* AlNPTl (space group R3m), at 3 GPa: r2SCAN+D3(BJ) calculated band gap 0.0 eV
* GeSb2Te4, 2D sheet: PBEsol calculated band gap 0.4 eV
* Al3P2As (space group P3m1): GW (G0W0@PBE) calculated band gap 2.0 eV
* Mo4S5Se3 (space group P3m1), (0001) biaxial strain, ε = -1%: HSE06@PBE calculated band gap 1.1 eV
* Gd2O2Te (space group I4/mmm): HSE06 calculated band gap 1.8 eV
* cesium lead cadmium bromide Cs2PbCdBr6 (space group Pmm2), ε_[010] = +2.4%, uniaxial: LDA calculated band gap 0.4 eV
* AlAsGa2P2 (space group P3m1), at 4 GPa: AM05 calculated band gap 1.5 eV
* indium gallium oxide In3GaO6 (space group R3), (0001) biaxial strain, ε = -3%: PBEsol calculated band gap 1.5 eV
* AlB2-type B2Ti (space group P6/mmm): RPBE calculated band gap 0.0 eV; vs observed: band gap = 0 eV (a metal, no gap)
* Cd3Se2SnTe2 (space group C2/m): PBEsol calculated band gap 0.0 eV
* aluminum oxide Al2O3 (space group R3m): HSE06@PBE calculated band gap 6.1 eV; vs observed: Al2O3 (phase not stated): band gap = 8.8 eV (approximate)
* barium strontium zirconium oxide BaSrZr2O6 (space group P4/mmm), shear strain of +6.75% between the [100] and [001] directions: GLLB-SC calculated band gap 6.0 eV
* tungsten niobium aluminum nitride WNbAlN3 (space group P-62m): vdW-DF-cx calculated band gap 0.0 eV
* zinc titanium tungsten oxide ZnTiWO6 (space group Cm): LDA calculated band gap 2.6 eV
* high tridymite (O2Si), biaxially strained by +1.6% in the (10-10) plane, cell otherwise fixed: PBE+D3(BJ) calculated band gap 5.3 eV; vs observed: unstrained O2Si (phase not stated): band gap = 9.0 eV (300 K)
* intermetallic FeCoNi (space group P3m1): PBEsol calculated band gap 0.0 eV
* MoNbS2Se2 (space group R3m): r2SCAN+rVV10 calculated band gap 0.0 eV
* tantalum oxide Ta2O5 (space group Cmmm), ε_[010] = -1%, uniaxial: PBE calculated band gap 2.1 eV; vs observed: unstrained Ta2O5 (phase not stated): band gap = 4.2 eV (300 K)
* O4SiTi (space group P2), ε_[001] = -1.5%, uniaxial: HSE06 calculated band gap 5.8 eV
* AlAsBiGa (space group I212121), (001) biaxial strain, ε = +1%: PBEsol calculated band gap 0.0 eV
* wurtzite SZn, ε_[0001] = +0.75%, uniaxial: HSE06@PBE calculated band gap 3.4 eV; vs observed: unstrained SZn (2H, P63mc): band gap = 3.91 eV (2 K, gap at Gamma)
* cadmium mercury zinc selenide CdHgZnSe3 (space group P3m1): HSE06 calculated band gap 0.9 eV
* magnesium zinc oxide Mg2ZnO3 (space group P3m1): HSE06@PBE calculated band gap 3.8 eV
* strontium hafnium tin oxide Sr2HfSnO6 (space group Fm-3m): RPBE calculated band gap 4.2 eV
* Ba2OTe (space group P3m1), at 1.5 GPa: WC calculated band gap 1.1 eV; vs observed: Ba2OTe (P4/nmm) at ambient pressure: optical gap = 3.0 eV (approximate value)
* CdO3Si (space group C2/m), (100) biaxial strain, ε = -4.5%: r²SCAN calculated band gap 2.7 eV; vs observed: unstrained CdO3Si (P21/c): band gap = 5.1 eV (powder, 10 K, synchrotron UV-VUV luminescence excitation edge)
* AuB2C2Li (space group Imm2): PBEsol calculated band gap 0.0 eV
* zinc indium selenide ZnIn2Se4 (space group I-4), (001) biaxial strain, ε = -2%: HSE06@PBE calculated band gap 1.7 eV; vs observed: unstrained ZnIn2Se4 (defect chalcopyrite, I-4): band gap = 1.82 eV (298 K)
* indium scandium zinc oxide InScZnO4 (space group R3m), at 8 GPa: rev-vdW-DF2 calculated band gap 2.0 eV
* lead strontium niobium oxide Pb3SrNb2O9 (space group P-3m1): PBE0@PBE calculated band gap 4.8 eV
* FeSi-type MnSi, (001) biaxial strain, ε = -1%: revTPSS calculated band gap 0.0 eV; vs observed: unstrained MnSi (P213): band gap = 0 eV (a metal, no gap)
* SrCaTi2O6 (space group Cmcm), -2.25% biaxial strain in the (010) plane: HSEsol calculated band gap 3.7 eV